Simulation summary

- CsKRb2Mg4P4 in I4mm: HSE bulk modulus 25 GPa
- SrLaNi2N2 in P-4m2: HSE E_f -0.74 eV per atom
- Ag2CdSiSe3Te in Cm: r²SCAN min. optical phonon freq. at Γ (imag. as negative) 27.04 cm⁻¹
- Ag2AsS3 in Imm2, biaxially strained by -4.5% in the (100) plane: HSE (remark: doubtful: it relaxed to a cell whose proportions differ from the given one's by over 8%) mean density of states in a window of roughly ±0.2 eV centred on EF 0.183 states/eV per atom, total energy per atom referenced to zero strain 25.07 meV per atom, average in-plane normal stress (+ tensile, − compressive) -3.898 GPa
- Y3FeZn2 in P4/mmm: r²SCAN stiffness matrix element C44 10.49 GPa, max. atomic spin moment ms 2.812 Bohr magnetons
- BaBi2ZrO6 in R-3, at 3 GPa: r²SCAN computed energy band gap 2.98 eV
- MgCd5Te6 in C222: HSE computed energy band gap 1.80 eV
- B5N2PAs2 in Cm: HISS+SOC average volume per atom 9.7 Å³ per atom
- HfNb2Mo3N6 in P312: PBEsol+SOC mean density of states in a window of roughly ±0.4 eV centred on EF 0.369 states/eV per atom
- ZrGeO4 in Cmmm: SevenNet-l3i5 (machine-learned potential) average volume per atom 11.5 Å³ per atom [measured: ZrGeO4 (I41/a): volume = 10.41 Å³/atom (diffraction)]
- Cu3NbSe3Te in R3m: r²SCAN hole eff. mass (directional harmonic avg.) 0.542 m_0
- alpha-KrF2 in I4/mmm, under 8 GPa pressure: LDA (VWN) computed energy band gap 2.81 eV